Computed values

Compound  Space group  Case  Functional  Remark  Result  experiment
lanthanum yttrium sulfide LaYS2  R-3m  (11-20) facet, film 5.9 angstroms in thickness  r²SCAN  -  electronic DOS in a window of about ±0.2 eV centered on the Fermi energy 0.559 states/eV per atom  -
barium copper tungsten oxide Ba2CuWO6  I4/mmm  neutral barium vacancy, pure-element reservoirs, 30-atom supercell  r²SCAN  -  formation energy E_f 9.17 eV  -
Al7GaSb4As4  Pmm2  -  HSE06  -  calculated electronic band gap 1.27 eV  -
ordered RuAs1.5P0.5  Pm  ruthenium-site cobalt (next to 5 As and 1 P), 1 of 8 replaced  HISS  -  calculated width of the largest electronic gap close to E_F 1.033 eV; calculated energy gap between occupied and unoccupied states 1.033 eV; net spin magnetic moment per cell 1 μB; largest on-site spin moment 1.301 μB  -
intermetallic ScZr3Ru4  R-3m  -  PBEsol  -  wavenumber of the lowest-lying optical phonon at the Brillouin zone centre (negative if imaginary) 133.5 cm^-1  -
intermetallic MgSc14Hf  P4/mmm  neutral scandium vacancy (site 5 of 5), calculated in a cell of 32 atoms  HSEsol  -  electronic DOS in a window of about ±0.4 eV centered on the Fermi energy 1.205 states/eV per atom  -
MgScRhPd  F-43m  (110) surface, 4.5 Å film  r²SCAN  -  E_surf 1.41 J/m2  -
intermetallic RhCo2Ni2Al5  P4/mmm  (110) facet, film 8.1 angstroms in thickness  r²SCAN  -  total magnetic moment per atom 0.14 Bohr magnetons per atom  -
AgAuN2O6  P2  -  LDA  doubtful  harmonic average of the effective mass of holes over crystal directions 2.174 m_0  -
intermetallic ZrPd6Ga  P4/mmm  neutral palladium vacancy (next to 8 Pd and 4 Zr), calculated in a cell of 32 atoms  HSE06  -  electronic DOS in a window of about ±0.4 eV centered on the Fermi energy 0.208 states/eV per atom  -
intermetallic Ti5WCo4  P4/mmm  (110) facet, film 8.5 angstroms in thickness  PBEsol  -  E_surf 2.25 J/m2  -
Sc4RuZn  P4/mmm  neutral Ru-on-Sc antisite (4-fold site), 24-atom cell  PBEsol  doubtful: the moment doesn't fit the electron count, so bands are partly filled on this k-mesh  net spin magnetic moment per cell 2.485 μB; largest on-site spin moment 0.382 μB  -
yttrium palladium silicide YPd7Si2  I4/mmm  -  HSE06  doubtful: it includes the strain energy of another functional's geometry  formation energy -0.93 eV per atom  -
CsClF6  R-3m  -  PBEsol  -  volume per atom 18.1 Å3/atom  -
cesium lead iodide CsPbI3  Cmcm  (110) facet, film 9.0 angstroms in thickness  HSE12s  -  ionization energy 6.11 eV  CsPbI3 (orthorhombic perovskite, Pnma): ionisation energy = 6.25 eV (film, UPS with fitted band onset)
intermetallic Mg2Pd5Ag3Au2  Cm  -  SevenNet-l3i5 (machine-learned potential)  -  formation energy -0.33 eV per atom  -